DFT results

When As4Ga5N in I-4m2 is calculated with AM05, the volume is 20 Å³/atom. When 27R-CSi (+2% strain applied along the [0001] axis) is calculated with PET-OMat-S (machine-learned potential), the volume is 11 Å³/atom. Experiment gives unstrained CSi (27-layer polytype, R3m) a volume of 10.34 Å³/atom (diffraction). When I6NaRbTe in P312 is calculated with PBEsol+D4, the volume is 44 Å³/atom. We ran GGA-PBEsol on OTeZr in P4/nmm and found that its volume is 19 Å³/atom. We ran HSEsol on Pd2Si3 in P63/mmc and found that its volume is 15 Å³/atom. We ran LDA on HgInSe in P-6m2 and found that its volume is 27 Å³/atom. When Pd3Sn in Pmmn is calculated with MS-B86bl, the volume is 16 Å³/atom. In the lab, Pd3Sn (Pm-3m) shows a volume of 15.71 Å³/atom (diffraction). When InNiZr2 in P4/mmm is calculated with mBEEF, the volume is 19 Å³/atom.